We ran HSE06 on Sc2GaN3 (P3m1) (on the lattice of In2GaN3) and found that its calculated lowest direct bandgap is 3.167 eV. We ran mBEEF on Na3PSe3S (R3m) and found that its calculated lowest direct bandgap is 2.205 eV. We ran HSE06 on CsHO (Cmc2_1) (+3% biaxial strain in the (001) plane, other dimensions held) (remark: doubtful: the cell isn't fully relaxed) and found that its calculated lowest direct bandgap is 5.028 eV, its E(ε) − E(0) is 2.472 meV per atom and its direction-averaged in-plane stress σip (positive for tension) is 0.649 GPa. We ran DD-RSH-CAM on Rb4ClBr3 (Pm-3m) (+2.4% uniaxial strain along [110], other dimensions held) and found that its calculated lowest direct bandgap is 7.839 eV. When rutile GeO2 (P42/mnm) is calculated with HSE06, the calculated lowest direct bandgap is 3.821 eV. As measured, it has a band gap of 4.68 eV (rutile). We ran HSE06 on YInSe2 (yttrium indium selenide) (R-3m) and found that its calculated lowest direct bandgap is 2.010 eV. When InAl2P2Sb (Cm) (+2.4% uniaxial strain along [100], other dimensions held) is calculated with SOGGA11-X, the calculated lowest direct bandgap is 3.388 eV. We ran r2SCAN+D3(BJ) on cubic CsCdCl3 (Pm-3m) and found that its calculated lowest direct bandgap is 2.915 eV. Experimentally, CsCdCl3 (P63/mmc) has an optical gap of 4.75 eV (optical absorption).